DFT results

At the PBEsol level, B1 MgS shows a cell volume per atom of 17.4 Å^3/atom. As measured, it has a volume of 17.61 Å³/atom (diffraction). According to GW (G₀W₀@PBE), InScN2 (space group P3m1) has a theoretical band gap E_g of 2.18 eV.